Simulation summary

Calculations on CsPb2Cl5 (Immm, orthorhombic) with DD-r²SCANH yield a calculated widest gap near the Fermi level of 5.395 eV and a calculated gap between filled and empty levels of 5.395 eV. When CsPb2Cl5 (tetragonal layered, I4/mcm) is measured, the optical gap is 4.27 eV (optical absorption).

Calculations on HgGa2S2Se2 (C2, monoclinic) with BEEF-vdW yield a calculated widest gap near the Fermi level of 1.335 eV and a calculated gap between filled and empty levels of 1.335 eV.

With DFT-HSE06, we obtain for As at the Te position (As_Te) (site 1 of 3) in a sheet of W2SeTe3 (on 1 of 18 sublattice sites) a calculated widest gap near the Fermi level of 1.374 eV and a calculated gap between filled and empty levels of 0.000 eV.

With r²SCAN50, we obtain for a neutral Te-site vacancy (V_Te) (next to 3 Cd and 1 Hg) in Cd5HgS4Te2 (P1, triclinic) (periodic cell with 24 atoms) a calculated widest gap near the Fermi level of 3.822 eV and a calculated gap between filled and empty levels of 3.822 eV.

Calculations on C at the N position (C_N) (site 4 of 4) in Mg2SnSiN4 (P21, monoclinic) (on 1 of 16 sublattice sites) with optB88-vdW (remark: doubtful) yield a calculated widest gap near the Fermi level of 1.287 eV.

Calculations on a neutral Zn vacancy in MgZnAl4O8 (R3m) (56-atom cell) with WC yield a calculated widest gap near the Fermi level of 3.513 eV and a calculated gap between filled and empty levels of 0.000 eV.

Calculations on InAl3As4 (P3m1, trigonal) with MS0 yield a calculated widest gap near the Fermi level of 1.466 eV and a calculated gap between filled and empty levels of 1.466 eV.

Calculations on MoOBr4 (I4) with MS1 yield a calculated widest gap near the Fermi level of 0.775 eV and a calculated gap between filled and empty levels of 0.775 eV.

Calculations on YGaAl6N8 (P-42m, tetragonal) with mBEEF yield a calculated widest gap near the Fermi level of 3.455 eV and a calculated gap between filled and empty levels of 3.455 eV.

Calculations on neutral Te on the Pb site (Te_Pb) (next to 3 Se and 3 Te) in Pb4SSeTe2 (R-3m, rhombohedral) (periodic cell with 32 atoms) with DFT-HSE06 yield a calculated widest gap near the Fermi level of 0.772 eV and a calculated gap between filled and empty levels of 0.772 eV.

Calculations on GeS2 (I-42d) with DFT-r2SCAN yield a calculated widest gap near the Fermi level of 2.957 eV and a calculated gap between filled and empty levels of 2.957 eV. In experiments on GeS2 (amorphous), the optical gap is 3.15 eV.

Calculations on C at the N position (C_N) (1-fold site) in LiN3 (lithium azide) (R-3m, rhombohedral) (on 1 of 24 sublattice sites) with rSCAN yield a calculated widest gap near the Fermi level of 2.817 eV and a calculated gap between filled and empty levels of 0.000 eV.